rhombohedral ordered Ga<sub>0.5</sub>In<sub>0.5</sub>N (space group R-3m) was studied in GFN1-xTB (tight binding), where its volume per atom equals 12.6 Å³/atom.
Fe2TeSe (space group R-3m) was studied in PET-OMat-S (machine-learned potential), where its volume per atom equals 16.5 Å³/atom.
cubic OsMnVZr (space group F-43m) was studied in GGA-PBE, where its volume per atom equals 14.9 Å³/atom.
orthorhombic Si<sub>2</sub>GeC (space group I2<sub>1</sub>2<sub>1</sub>2<sub>1</sub>) was studied in GGA-PBEsol, where its volume per atom equals 15.2 Å³/atom.
Within PET-MAD-S 1.6 (machine-learned potential), monoclinic WMoMgCdO<sub>8</sub> (space group P2) is found to have a volume per atom of 11.7 Å³/atom.
orthorhombic SnCs<sub>2</sub>Cl<sub>3</sub>I<sub>3</sub> (space group Fmm2) was studied in GGA-PBE, where its volume per atom equals 42.6 Å³/atom.
Within vdW-DF-cx, chalcopyrite CdGeP2 (space group I-42d) is found to have a volume per atom of 23.0 Å³/atom. In the lab, CdGeP2 (I-42d) shows a volume of 22.15 Å³/atom (diffraction).
FeC2N2S2 (space group C2/m) was studied in rev-vdW-DF2, where its volume per atom equals 16.1 Å³/atom. In the lab, FeC2N2S2 (C2/m) shows a volume of 16.92 Å³/atom (10 K, diffraction).